Crystal, Symmetry, System, Functional, Remark, Result, observed
Mo4SSeTe6, P3m1, -, rev-vdW-DF2, -, average volume per atom 23.6 Å^3/atom, -
Ge4SSeTe2, Pm, -0.8% equibiaxial strain in (001), r²SCAN+rVV10, -, lattice parameter along the a axis 4.602 Å; unit cell dimension b 3.896 Å; unit-cell edge length c 11.20 Å; ρ_calc 5.430 g/cm³; mean distance to the closest neighbouring atom 2.589 Å; smallest first-neighbour distance of tellurium 2.717 Å, -
NaLa2FeO6, R-3, +1% biaxial strain in the (11-20) plane, GGA-PBEsol, -, hole effective mass (harmonic mean over directions) 4.171 m_0; largest local magnetic moment (spin contribution) 2.319 μB; E(ε) − E(0) 1.336 meV atom⁻¹; mean biaxial stress (tension positive) 1.714 GPa, -
Ga2InO6Sc, R3, 3 GPa, GGA-PBEsol, -, theoretical band gap 2.89 eV, -
thortveitite-type Mn2O7V2, -, -1.5% uniaxial strain parallel to [100], GGA-PBE, -, average volume per atom 12.6 Å^3/atom, unstrained Mn2O7V2 (C2/m): volume 12.85 Å³/atom (diffraction)
MoSiC2, R3m, "+2.4% biaxial strain in the (10-10) plane, other dimensions held", GGA-PBE, -, mean distance to the closest neighbouring atom 1.965 Å; smallest first-neighbour distance of carbon 1.894 Å; maximum first-shell bond length around carbon 2.047 Å, -
Al2InGaO6, R3, at 4 GPa, BLYP+D3, -, average volume per atom 10.1 Å^3/atom, -
WCo3GeSi3, R3, -, MACE-MPA-0 (machine-learned potential), -, bulk modulus B0 202 GPa, -
rocksalt LaS, Fm-3m, -, LDA, -, lattice parameter along the a axis 5.769 Å; ρ_calc 5.913 g/cm³; mean distance to the closest neighbouring atom 2.885 Å, "a = 5.852 Å (fcc), density 5.61 g/cm³ (cubic, 298 K)"
AgTh2, I4/mcm, using the Th2Cu cell parameters, SevenNet-0 (machine-learned potential), -, lowest Γ-point phonon frequency excluding acoustic modes (imaginary reported as negative) 44.15 cm⁻¹, -
Ge3SiSn4, Cm, +3% equibiaxial strain in (001), PW91, -, average volume per atom 30.8 Å^3/atom, -
Al2Pt, I4/mmm, -2% equibiaxial strain in (001), GGA-PBE, -, average volume per atom 14.9 Å^3/atom, unstrained Al2Pt (Fm-3m): volume 17.20 Å³/atom (diffraction)
Se2V, P-3m1, using the HfSe2 cell parameters, PBE+D3(BJ), without LO-TO splitting, maximum zone-center phonon frequency (no LO-TO splitting) 237 cm⁻¹, -
Pt3CoGeSi3, Pm, at 16 GPa, GGA-PBEsol, -, theoretical band gap 0.00 eV, -
Al3NiPt, P3m1, -, LDA, -, average volume per atom 14.4 Å^3/atom, -
L12 AuAg3, Pm-3m, -, GGA-PBE, -, bulk modulus B0 107 GPa, -
Cu3IrN, Pm-3m, -, LDA, -, density of states within about 0.2 eV of the Fermi energy 0.718 states/eV per atom, -
ZrCoBi, F-43m, -, WC, -, theoretical band gap 1.01 eV, -
Ge3Pb2C3, P3m1, -, r²SCAN, -, density of states within about 0.2 eV of the Fermi energy 0.187 states/eV per atom, -
Pb5SSeTe3, I4mm, -1.6% uniaxial strain parallel to [001], GGA-PBE, -, lattice parameter along the a axis 4.541 Å; unit-cell edge length c 31.44 Å; ρ_calc 7.838 g/cm³; mean distance to the closest neighbouring atom 3.072 Å; smallest first-neighbour distance of selenium 2.981 Å; maximum first-shell bond length around selenium 3.213 Å, -
Cu2NI, P-4m2, -, SevenNet-l3i5 (machine-learned potential), doubtful: it relaxed to a cell whose proportions differ from the given one's by over 8%; without LO-TO splitting, maximum zone-center phonon frequency (no LO-TO splitting) 642 cm⁻¹, -
Mo3Se8W, Pmm2, "under biaxial strain of +1.5% in the (010) plane, other dimensions fixed", optB88-vdW, -, conduction-band effective mass 0.80 m_0, -
AlGaPSb, Pmm2, -, GGA-PBE, -, bulk modulus B0 59 GPa, -
Al2AsP, P-4m2, +4.5% shear deformation between [001] and [110], WC, -, "theoretical direct gap Eg,dir 1.199 eV", -
rhombohedral LaAlO3, R-3c, -, r²SCAN, -, total energy with respect to the I4/mcm structure -0.10 meV atom⁻¹, -
Al2GaNP2, I-4m2, using the InAl2NP2 cell parameters, GGA-PBE, -, mean distance to the closest neighbouring atom 2.238 Å; ⟨d⟩ from the Ga site to its 4 NNs 2.385 Å, -
Ca4I5Sb, I4/mmm, -, HSE06@PBE, -, theoretical band gap 2.65 eV, -
CN2NbTi2, P-3m1, -3% equibiaxial strain in (0001), MACE-MPA-0 (machine-learned potential), -, average volume per atom 9.8 Å^3/atom, -
rocksalt CdS, -, -, r²SCAN, -, GH 36.71 GPa; E_VRH 95.99 GPa; stiffness matrix element C11 135.1 GPa; stiffness matrix element C12 56.96 GPa; stiffness matrix element C44 35.21 GPa, "CdS (P63mc): Young's modulus 45 GPa; CdS (hexagonal, P63mc): shear modulus 15 GPa (polycrystal, 293 K)"
wurtzite AlN, P63mc, +1% uniaxial strain along [0001], GGA-PBEsol, -, total (electronic + ionic) dielectric constant 8.7, "unstrained AlN (hexagonal, P63mc): static permittivity 8.5"
MoTe4W, P-6m2, +1.6% equibiaxial strain in (0001), rev-vdW-DF2, -, average volume per atom 26.3 Å^3/atom, -
CoNi2GeSi2, Pm, -, vdW-DF-cx, -, density of states within about 0.4 eV of the Fermi energy 0.284 states/eV per atom, -